{"formula": "TiAl3-type NbGa₃", "case": "ε_[001] = +0.8%, uniaxial", "xc": "hybrid DFT (HSE06)", "V/N [A^3/atom]": 16, "measured": "unstrained NbGa3 (I4/mmm): volume 15.69 Å³/atom (diffraction)"}
{"formula": "Y₂OS₂", "sg": "#72", "xc": "DFT (LDA)", "V/N [A^3/atom]": 18, "measured": "Y2OS2 (P21/c): volume 19.20 Å³/atom (293 K, diffraction)"}
{"formula": "ZrPdTe4", "sg": "P-3m1", "xc": "DFT (r2SCAN)", "V/N [A^3/atom]": 29}
{"formula": "CoCu₅", "sg": "#123", "xc": "DFT (r2SCAN)", "V/N [A^3/atom]": 11}
{"formula": "YScCdAg", "sg": "#216", "xc": "vdW-DF3-opt1", "V/N [A^3/atom]": 22}
{"formula": "Ta₂ZrN₃", "sg": "#194", "xc": "r2SCAN+SOC", "V/N [A^3/atom]": 11}
{"formula": "Li₂RbPSeS₃", "sg": "#8", "xc": "r2SCAN+D4", "V/N [A^3/atom]": 23}
{"formula": "Ca₂Os₂Ge₂C", "sg": "#12", "xc": "SCAN+rVV10", "V/N [A^3/atom]": 18}
{"formula": "HgBiSb", "sg": "P3m1", "xc": "MACE-MPA-0 (machine-learned potential)", "remark": "doubtful: it relaxed to a cell whose proportions differ from the given one's by over 8%", "V/N [A^3/atom]": 34}
{"formula": "Ir₂ZnAl", "sg": "#225", "xc": "OFR2", "V/N [A^3/atom]": 13}
{"formula": "Ta₂AgAl", "sg": "#139", "xc": "SevenNet-l3i5 (machine-learned potential)", "V/N [A^3/atom]": 17}
{"formula": "Al₂BiSbO₈", "sg": "#71", "xc": "SOGGA11", "V/N [A^3/atom]": 11}
{"formula": "HfNb₂N", "sg": "#129", "case": "biaxially strained by +3% in the (001) plane", "xc": "DFT (r2SCAN)", "V/N [A^3/atom]": 16}
{"formula": "MgAl₂TiO₆", "sg": "#146", "case": "ε_[0001] = -2.4%, uniaxial", "xc": "rigid-ion Morse (force field)", "V/N [A^3/atom]": 9}
{"formula": "Al₆PAs₂Sb₃", "sg": "#156", "xc": "DFT (r2SCAN)", "V/N [A^3/atom]": 26}
{"formula": "Ga₂B₂As₃Sb", "sg": "#160", "xc": "DFT (PBEsol)", "V/N [A^3/atom]": 19}
{"formula": "VMoPt4", "sg": "Pmmm", "xc": "GAM", "V/N [A^3/atom]": 15}
{"formula": "TiNbAu", "sg": "P4/nmm", "xc": "MS1", "V/N [A^3/atom]": 17}
{"formula": "KAlS₂", "sg": "#119", "xc": "DFT (PBEsol)", "V/N [A^3/atom]": 22}
{"formula": "CdPbP₂", "sg": "#122", "xc": "DFT (PBEsol)", "V/N [A^3/atom]": 27}
{"formula": "SrMg₂InAl", "sg": "#107", "xc": "DFT (LDA)", "V/N [A^3/atom]": 25}
{"formula": "CaPbHfZrO6", "sg": "Cm", "xc": "DFT (r2SCAN)", "V/N [A^3/atom]": 14}
{"formula": "TiGaB", "sg": "#187", "xc": "hybrid DFT (HSE06)", "V/N [A^3/atom]": 12}
{"formula": "Cs₄TlCl₅", "sg": "#79", "case": "ε_[100] = +1.2%, uniaxial", "xc": "DFT (r2SCAN)", "V/N [A^3/atom]": 41}
{"formula": "Mn6InGaC2", "sg": "Fm-3m", "case": "+1% uniaxial strain along [001]", "xc": "DFT (PBEsol)", "V/N [A^3/atom]": 11}
{"formula": "nitratine (NaNO₃)", "sg": "#167", "xc": "PBEsol+D3(BJ)", "V/N [A^3/atom]": 12, "measured": "volume 12.48 Å³/atom (293 K, diffraction)"}
{"formula": "Ti₂PtIrCu₂Al₂", "sg": "#115", "xc": "DFT (PBEsol)", "V/N [A^3/atom]": 14}
{"formula": "RaSr₂Se₃", "sg": "#164", "xc": "PET-MAD-S 1.6 (machine-learned potential)", "V/N [A^3/atom]": 34}
{"formula": "Li2SrPbSb2", "sg": "P-3m1", "xc": "DFT (PBEsol)", "V/N [A^3/atom]": 26}
{"formula": "BaAg₂Se₂", "sg": "#139", "xc": "DFT (PBEsol)", "V/N [A^3/atom]": 24}
{"formula": "Ca₂Br₃F", "sg": "#224", "xc": "r2SCAN+D3(BJ)-ATM", "V/N [A^3/atom]": 26}
{"formula": "Mo2Al3", "sg": "P4/m", "xc": "LAK", "V/N [A^3/atom]": 15}